Simulation summary

When LaB6 (Pm-3m) is calculated with PBE, the lattice constant a is 4.152 Å, the density is 4.727 g/cm³, the mean distance to the nearest neighbour is 1.858 Å, the shortest distance from B to its first shell of neighbours is 1.659 Å and the longest distance from B to its first shell of neighbours is 1.763 Å. Experiment gives it a = 4.153 Å (cubic, CsCl type) and a density of 4.76 g/cm³ (cubic, 298 K).

When SnGeSi8 (R3m) (-0.75% biaxial strain in the (0001) plane) is calculated with PBE, the lattice constant a is 3.934 Å, the lattice constant c is 48.85 Å, the density is 3.165 g/cm³, the mean distance to the nearest neighbour is 2.388 Å, the shortest distance from Sn to its first shell of neighbours is 2.513 Å and the longest distance from Sn to its first shell of neighbours is 2.613 Å.

We ran PBE on Mg4PdZn (C2/m, No. 12) (+0.5% uniaxial strain along [010]) and found that its lattice constant a is 10.64 Å, its lattice constant b is 3.338 Å, its lattice constant c is 6.655 Å, its density is 3.982 g/cm³, its mean distance to the nearest neighbour is 2.772 Å and its shortest distance from Pd to its first shell of neighbours is 2.755 Å.

When Pb2FeTaO6 (Fm-3m, No. 225) (spins ferromagnetic) is calculated with r2SCAN, the lattice constant a is 8.000 Å, the density is 9.692 g/cm³ and the mean distance to the nearest neighbour is 2.156 Å.

We ran PBEsol on CoZnO2 (Cm, No. 8) (-3% biaxial strain in the (001) plane) and found that its lattice constant a is 11.51 Å, its lattice constant b is 3.111 Å, its lattice constant c is 7.847 Å, its density is 5.721 g/cm³, its mean distance to the nearest neighbour is 1.939 Å and its shortest distance from O to its first shell of neighbours is 1.924 Å.

We ran PBEsol on La3Y3TaNbO14 (P1, No. 1) (+1.6% biaxial strain in the (001) plane) and found that its lattice constant a is 6.604 Å, its lattice constant b is 6.625 Å, its lattice constant c is 7.536 Å, its density is 6.351 g/cm³, its mean distance to the nearest neighbour is 2.109 Å and its shortest distance from O to its first shell of neighbours is 1.941 Å.

When VOF3 (P2_1/c, No. 14) is calculated with PBE+D3(BJ), the lattice constant a is 4.850 Å, the lattice constant b is 12.51 Å, the lattice constant c is 4.791 Å, the density is 2.957 g/cm³, the mean distance to the nearest neighbour is 1.714 Å and the β of the conventional cell is 106.7 °. Experimentally, VOF3 (P21/c) has a = 5.569, b = 5.007, c = 9.341 Å (single crystal, single-crystal X-ray diffraction, on the paper's own axes). Experimentally, VOF3 (phase not stated) has a density of 2.459 g/cm³ (293 K, pycnometry).

We ran PBE on ZrSi2N4 (Pm, No. 6) (-2.4% uniaxial strain along [010]) and found that its lattice constant a is 7.887 Å, its lattice constant b is 3.013 Å, its lattice constant c is 7.889 Å, its density is 3.940 g/cm³, its mean distance to the nearest neighbour is 1.798 Å and its shortest distance from Zr to its first shell of neighbours is 1.948 Å.

When YSc2Ga3N6 (C2, No. 5) is calculated with PBEsol, the lattice constant a is 5.516 Å, the lattice constant b is 9.290 Å, the lattice constant c is 5.489 Å, the density is 5.972 g/cm³, the mean distance to the nearest neighbour is 2.125 Å and the β of the conventional cell is 111.1 °.

When Li3Gd2Os (P6_3/mmc, No. 194) is calculated with PBE+U, the lattice constant a is 5.195 Å and the lattice constant c is 10.22 Å.

We ran PBEsol on KNaBi2Hf4O12 (Pmm2, No. 25) (-0.5% biaxial strain in the (100) plane) and found that its lattice constant a is 5.753 Å, its lattice constant b is 8.167 Å, its lattice constant c is 5.860 Å, its density is 8.359 g/cm³, its mean distance to the nearest neighbour is 2.098 Å and its shortest distance from O to its first shell of neighbours is 1.995 Å.

When Ti4Nb2C3N3 (Pm, No. 6) is calculated with r2SCAN, the lattice constant a is 5.326 Å, the lattice constant b is 3.064 Å, the lattice constant c is 7.545 Å, the density is 6.140 g/cm³, the mean distance to the nearest neighbour is 2.145 Å and the β of the conventional cell is 90.19 °.